Computed values

BaBiO2Cl [Cmcm], (100) surface, 5.8 Å film; r2SCANh; computed minimum direct band gap 3.840 eV [measured: bulk BaBiO2Cl (Cmcm): band gap = 3.71 eV (powder, UV-vis diffuse reflectance)]
ζ′-Au5Sn, neutral antisite tin on the gold sublattice (next to 9 Au and 3 Sn), supercell of 24 atoms; DFT-LDA (remark: doubtful); near-Fermi-level density of states (DOS, window half-width ≈ 0.4 eV) 0.304 states/eV per atom
tetragonal CoNiAl2 [P4/mmm, no. 123], (110) surface, 6.0 Å slab; DFT (PBEsol); workfunction 4.9 eV
trigonal In2NAs [P3m1, no. 156], (11-20) surface, 5.8 Å slab; AM05; ionisation energy 4.8 eV
tetragonal Ba3In2O6 [I4/mmm, no. 139], (101) surface, 8.2 Å slab; vdW-DF2; ionisation energy 4.6 eV
orthorhombic Ru2PAs [Pmn21, no. 31], (010) surface, 16.9 Å slab; DFT (PBEsol); near-Fermi-level density of states (DOS, window half-width ≈ 0.2 eV) 0.752 states/eV per atom
MgZnSn2O6 [R3]; r2SCAN meta-GGA; average electron effective mass 0.27 mₑ
orthorhombic MnFeNi2 [Pmmm, no. 47]; MACE-MPA-0 (machine-learned potential) (remark: not the ground state); formation energy per atom 0.0 eV atom⁻¹
orthorhombic KHg2 [Imma, no. 74]; BLYP; near-Fermi-level density of states (DOS, window half-width ≈ 0.2 eV) 0.519 states/eV per atom
rhombohedral Al2PAs [R3m, no. 160], neutral antisite aluminum on the phosphorus sublattice, +4.5% biaxial strain in the (0001) plane (cubic {111}), 28-atom supercell, referenced to the pure elements; SevenNet-0 (machine-learned potential); ΔEf 2.4 eV
orthorhombic Ni2GeSi [Pmm2, no. 25]; DFT (PBEsol) (remark: doubtful: it includes the strain energy of another functional's geometry); formation energy per atom -0.4 eV atom⁻¹
In2Al2AsSb3 [Pmm2], Ti substituting for In (next to 2 As and 2 Sb), 1 in 8; r2SCAN meta-GGA; total spin moment per cell 1 μ_B; largest local spin magnetic moment μ_spin 0.877 μ_B
AlGaPBr, isolated sheet; HSEsol; electron affinity χ 4.8 eV
LiCdO2 [R-3m], (11-20) surface, 6.4 Å film; DFT (PBEsol); γ_surf 1.0 J/m^2
monoclinic CuInF4 [C2/m, no. 12], (100) surface, 13.7 Å slab; PET-MAD-S 1.6 (machine-learned potential); γ_surf 1.0 J/m^2
NaBiTi2O6 [C2/m], N substituting for O (3-fold site), 1 in 18; DFT (PBE); lattice parameter along the a axis 10.85 Å; cell length b 5.465 Å; c 5.681 Å; average distance from the dopant site to its 2 nearest neighbors 2.001 Å; relative variation of the volume per atom -0.856 %
cubic Au3Zn [Pm-3m, no. 221], (111) surface, 7.0 Å slab; DFT (PBE); workfunction 4.9 eV
pyrite-type palladium diarsenide, neutral interstitial oxygen, supercell of 24 atoms; DFT-LDA; near-Fermi-level density of states (DOS, window half-width ≈ 0.4 eV) 0.253 states/eV per atom
alpha-quartz silica [P3221, no. 154], (0001) surface, 12.7 Å slab; DFT (PBEsol); ionisation energy 8.4 eV [measured: SiO2 (amorphous): ionisation energy = 9.4 eV]
trigonal ScGaN2 [P3m1, no. 156], (11-20) surface, 5.1 Å slab; DFT-LDA; ionisation energy 4.7 eV
orthorhombic YSc2N3 [Immm, no. 71], (010) surface, 4.7 Å slab; HSE06 hybrid DFT; electron affinity χ 2.1 eV
PdCdO3 [Cc], (010) surface, 7.1 Å film; DFT (PBE); workfunction 6.2 eV
monoclinic Sn2Si5Ge7 [Cm, no. 8], boron-for-silicon substitution (site 3 of 3), 1 of 10 replaced; DFT-LDA (remark: doubtful: it includes the strain energy of another functional's geometry); ΔE_sub 1.1 eV
cubic molybdenum(VI) oxide, neutral native molybdenum interstitial, supercell of 32 atoms; r2SCAN meta-GGA; near-Fermi-level density of states (DOS, window half-width ≈ 0.4 eV) 0.372 states/eV per atom
ZnI2, S substituting for I in a sheet, 1 in 24; DFT (PBEsol); ΔE_sub 1.5 eV
orthorhombic SnSi2CGe2 [Imm2, no. 44]; PET-OMAD-S (machine-learned potential); average volume per atom 19 Å^3/atom
hexagonal NbSiC2 [P63mc, no. 186], neutral native niobium interstitial, 32 atoms per supercell, pure elements as reference; DFT (PBE) (remark: doubtful: it includes the strain energy of another functional's geometry); ΔEf 2.3 eV
boron phosphide, isolated sheet; DFT (PBE); ionisation energy 5.1 eV
sodium sulphate-V, (001) surface, 6.2 Å slab; HSE06@PBE; computed minimum direct band gap 6.497 eV
SnHfTi2O8 [P3m1]; DFT (PBEsol); average volume per atom 27 Å^3/atom
hexagonal MoCrS4 [P-6m2, no. 187], arsenic-for-sulfur substitution (next to 3 Cr), As doping level: 25%; rVV10; lattice parameter along the a axis 3.162 Å; c 12.70 Å; average distance from the dopant site to its 3 nearest neighbors 2.590 Å; relative variation of the volume per atom 3.848 %
wurtzite CdSe [P63mc], (10-10) surface, 7.6 Å film; DFT-LDA; electron affinity χ 4.7 eV [measured: CdSe (P63mc): electron affinity = 4.95 eV (approximate value)]